First-principles data

Task: estimate the SCAN result for MoTaS4 (P-6m2).
Answer: density of states within about 0.4 eV of the Fermi level 0.320 states/eV per atom

Task: estimate the PW91 result for Ga2InN3 (I-4m2).
Answer: calculated widest gap near the Fermi level 0.758 eV and calculated gap between filled and empty levels 0.758 eV

Task: estimate the LAK result for Ni4ZrAs2 (P4_2/mnm) (remark: doubtful: it includes the strain energy of another functional's geometry).
Answer: energy of formation -0.48 eV/atom

Q: What does r²SCAN give for a two-dimensional crystal of HfSTe (P3m1) (4 layers)?
A: The density of states within about 0.2 eV of the Fermi level is 0.148 states/eV per atom.

Task: estimate the LDA result for the neutral germanium vacancy in Si2CGe (R3m) (28-atom cell, from the pure elements) (remark: doubtful).
Answer: defect formation energy -2.14 eV

Q: What does BLYP give for B1 calcium selenide(001) (11.9 Å film)?
A: The electron affinity is 2.29 eV.
As measured, CaSe (Fm-3m) has an electron affinity of 2.32 eV (temperature dependence of conductivity and thermionic emission).

Q: What does r²SCAN give for Li8Na4Hg3Pb (Pm-3m)?
A: The density of states within about 0.4 eV of the Fermi level is 0.457 states/eV per atom.

Task: estimate the r²SCAN result for Hf3ZrCN3 (Amm2).
Answer: density of states within about 0.4 eV of the Fermi level 0.258 states/eV per atom and energy of mixing from Hf4CN3 and Zr4CN3 in the Cmmm structure -6.772 meV/atom

Q: What does GGA-PBE give for cubic CsO4Cl(110) (F-43m) (5.7 Å film) (remark: doubtful: the cells may differ in a second way, such as a distortion that only some of them made, so their differences needn't come from the stated change)?
A: The ionization energy is 6.96 eV.

Q: What does MACE-MPA-0 (machine-learned potential) give for CoFeBaAs2 (I-4m2)?
A: The volume is 19.8 Å³/atom.

Task: estimate the GGA-PBEsol result for ordered Ge0.5SiSn0.5C (P3m1).
Answer: lattice constant a 3.482 Å and lattice constant c 17.57 Å

Task: estimate the LAK result for Sc4Ir7Si6 (Im-3m).
Answer: density of states within about 0.4 eV of the Fermi level 0.388 states/eV per atom

Task: estimate the PBE0@PBE result for the (100) surface of β-Ga2O3 (C2/m) (17.9 Å film).
Answer: ionization energy 8.78 eV

Task: estimate the LDA result for a germanium-on-gallium substitution in ordered Ga0.5Al0.5Sb (R3m) (1 in 7) (remark: doubtful: it includes the strain energy of another functional's geometry).
Answer: substitution energy 1.06 eV

Task: estimate the r2SCAN+D3(BJ) result for a sheet of In2SeS (R3m) (2 layers) (remark: doubtful).
Answer: electron affinity 4.44 eV

Task: estimate the PET-OMAD-S (machine-learned potential) result for a neutral N vacancy (next to 6 Zr) in Hf2Zr2N3 (R3m) (28-atom cell, from the pure elements).
Answer: defect formation energy 4.03 eV